Calculated properties

rhombohedral GeP [R-3m], 2D slab, 1L by MS1 -> calculated minimum direct band gap 2.575 eV; vs observed: bulk GeP (C2/m): band gap = 0.9 eV